{"compound": "wurtzite MgSe", "space_group": "P63mc", "observed": "MgSe (zinc blende, F-43m): band gap = 4.05 eV (300 K)", "method": "HSE06@PBE", "calculated smallest direct gap [eV]": 3.439}
{"compound": "YSc2N3", "space_group": "C2/m", "method": "GLLB-SC", "calculated smallest direct gap [eV]": 1.733}
{"compound": "RuO2", "space_group": "Fm-3m", "system": "at 6 GPa", "method": "DFT-PBEsol", "calculated smallest direct gap [eV]": 1.122}
{"compound": "SnPbZrTiO6", "space_group": "Imm2", "method": "DFT-PBEsol", "calculated smallest direct gap [eV]": 2.129}
{"compound": "Sb2O3", "space_group": "Pccn", "observed": "band gap = 3.32 eV (powder, UV-Vis diffuse reflectance)", "method": "HSEsol", "calculated smallest direct gap [eV]": 2.858}
{"compound": "SrLi4CTe", "space_group": "R3m", "system": "pressurized to 6 GPa", "method": "DFT-PBE", "remark": "doubtful: the gap is so narrow that the bands may be crossed or inverted", "calculated smallest direct gap [eV]": 0.650}
{"compound": "Al2O3", "space_group": "R3m", "system": "-0.75% uniaxial strain along [11-20]", "observed": "unstrained Al2O3 (α, R-3c): band gap = 8.8 eV (300 K)", "method": "HSE06@PBE", "calculated smallest direct gap [eV]": 5.792}
{"compound": "HgZn3S4", "space_group": "Pm", "system": "+3% biaxial strain in the (010) plane", "method": "r²SCAN+D3(BJ)", "calculated smallest direct gap [eV]": 1.285}